Calculated properties

crystal & symmetry & system & method & remark & result & experiment \\
\hline
SrIrSn3 & I4mm & - & GGA-PBE & - & ρ 7.99 g/cm^3; E$_{compound}$ − E$_{competing}$ phases 12 meV per atom; cohesive energy (E$_{coh}$) 4.16 eV/atom; DOS at the Fermi level 0.35 per eV per atom & - \\
RbUS$_2$ & R-3m, rhombohedral & - & GGA-PBE & - & maximum magnetic moment on an individual atom 2.38 μ_B; saturation magnetic polarisation J$_s$ 0.00 T; magnitude of the spin polarization at the Fermi level 0.0 %; lowest energy among non-FM spin configurations, referenced to FM -1 meV per magnetic atom & - \\
USb2O6 & C2/m & - & r2SCAN+D4 & - & atomic volume 14.9 Å^3/atom & volume 14.96 Å³/atom (diffraction) \\
HfZr$_2$I$_6$ & P2$_1$/m, monoclinic & - & r2SCAN+rVV10 & - & formation enthalpy -0.97 eV/atom & - \\
SrMnSi$_2$O$_6$ & C2/c, monoclinic & - & r2SCAN+U & - & atomic volume 12.1 Å^3/atom & - \\
β-VO(PO4) & Pnma & - & r2SCAN+U & - & rigidity modulus 37.9 GPa; elastic modulus (E) 91 GPa & - \\
K$_2$AgAuS$_2$ & Pmma, orthorhombic & - & r²SCAN & - & atomic volume 27.1 Å^3/atom & - \\
hexagonal MnNiGe & - & - & r²SCAN & - & maximum magnetic moment on an individual atom 3.76 μ_B; saturation magnetic polarisation J$_s$ 0.00 T; magnitude of the spin polarization at the Fermi level 0.0 %; lowest energy among non-FM spin configurations, referenced to FM -18 meV per magnetic atom & - \\
LiCu$_3$Fe$_4$O$_{12}$ & Im-3, cubic & - & r²SCAN & - & ρ 5.56 g/cm^3; E$_{compound}$ − E$_{competing}$ phases 17 meV per atom; cohesive energy (E$_{coh}$) 4.54 eV/atom; DOS at the Fermi level 0.19 per eV per atom & - \\
LiCa$_2$YO$_4$ & Fmm2, orthorhombic & - & HSE & - & theoretical lowest direct bandgap 5.77 eV & - \\
NaBeFeO3 & Cc & - & a test of r2SCAN+U's magnetic order (no splitting calculated) & - & HSE06 mean altermagnetic band splitting 0.000 eV & - \\
CsSe & Immm & - & HSE & - & theoretical band gap 2.28 eV & - \\
BaYCuTe$_3$ & Cmcm, orthorhombic & - & HSEsol & - & net spin moment 0.00 Bohr magnetons per atom & - \\
PdICl & R-3, rhombohedral & - & r2SCAN+rVV10 & - & atomic volume 27.2 Å^3/atom & - \\
Pb3TaS2 & P-6m2 & - & r2SCAN+rVV10 & - & formation enthalpy -0.64 eV/atom & - \\
TiWB$_3$ & Cmcm, orthorhombic & - & GGA-PBE & - & bulk modulus 294 GPa & - \\
Li$_7$Mn$_3$O$_3$F$_7$ & P4/mmm, tetragonal & - & r2SCAN+U & the magnetic order is undecided & maximum magnetic moment on an individual atom 4.15 μ_B; saturation magnetic polarisation J$_s$ 0.00 T & - \\
orthorhombic BaVS$_3$ & Cmc2$_1$, orthorhombic & - & r2SCAN+rVV10 & - & current spin polarization along the optimal direction 0.0 %; largest altermagnetic band splitting 0.00 eV; mean altermagnetic spin-splitting energy ⟨ΔE⟩ 0.000 eV; energy of the lowest non-altermagnetic order relative to the lowest altermagnetic order -22.3 meV per magnetic atom & - \\
YNiGe & Pnma, orthorhombic & - & r²SCAN & - & rigidity modulus 63 GPa; elastic modulus (E) 160 GPa & - \\
Cs$_2$CrP$_2$ & P-1, triclinic & - & HSE06+D3 & - & net spin moment 0.40 Bohr magnetons per atom & - \\
CoNiBe$_2$ & Fm-3m, cubic & - & PBEsol, quasi-harmonic to first order & - & mean linear thermal expansivity at 300 K calculated with the PBEsol functional 9.4 ppm/K; average linear thermal expansion coefficient from 300 to 1000 K calculated with PBEsol 11.4 ppm/K; average Grüneisen parameter at 300 K (PBEsol) 1.51 & - \\
LiIrPtZn & I4/mmm, tetragonal & - & r2SCAN+rVV10 & the magnetic order is undecided & net spin moment 0.08 Bohr magnetons per atom & - \\
Tl$_2$NiPdF$_6$ & P4/mmm, tetragonal & transition: Néel & r2SCAN linear response & - & linear-response Curie–Weiss temperature Θ$_{CW}$ -607 K; magnon bandwidth from linear-response theory 319 meV; spin-wave velocity v$_{sw}$ from linear-response theory 65.9 km/s & - \\
Mg$_5$In & R3, rhombohedral & - & r²SCAN & - & net spin moment 0.00 Bohr magnetons per atom & - \\
SrCaGe & Pnma & temperature: 900, doping: 20 & scattering in proportion to the density of states in r2SCAN with spin-orbit coupling & - & n-type Seebeck coefficient S (n = 10²⁰ cm⁻³, T = 900 K, scattering rate ∝ DOS) -84 uV/K; p-type Seebeck coefficient S (10²⁰ cm⁻³, 900 K, DOS-proportional scattering) 257 uV/K & - \\
Cs$_2$Fe$_2$AsP & P4mm, tetragonal & - & r²SCAN & - & maximum magnetic moment on an individual atom 2.86 μ_B; saturation magnetic polarisation J$_s$ 0.00 T; magnitude of the spin polarization at the Fermi level 0.0 %; lowest energy among non-FM spin configurations, referenced to FM -323 meV per magnetic atom & - \\
Li$_4$Ca$_3$SnBi$_2$ & I4mm, tetragonal & - & r2SCAN+rVV10 & - & rigidity modulus 25.2 GPa; elastic modulus (E) 60.6 GPa & - \\
Ca$_2$Sn & P-62m, hexagonal & - & r²SCAN & - & atomic volume 32.3 Å^3/atom & - \\
InSBr & Pmn21 & - & DD-RSH-CAM with spin-orbit coupling & - & theoretical DD-RSH-CAM E$_g$(min. direct) − E$_g$(fundamental) 0.00 eV & - \\
EuNiAl4Si2 & P4/mmm & - & r²SCAN & - & bulk modulus 96 GPa & - \\
MgP$_2$O$_6$ & C2/c, monoclinic & - & HSE & - & theoretical lowest direct bandgap 7.94 eV & - \\
AgBa$_2$ScO$_4$ & P4/mmm, tetragonal & - & r²SCAN & - & ρ 5.71 g/cm^3; E$_{compound}$ − E$_{competing}$ phases -14 meV per atom; cohesive energy (E$_{coh}$) 5.51 eV/atom & - \\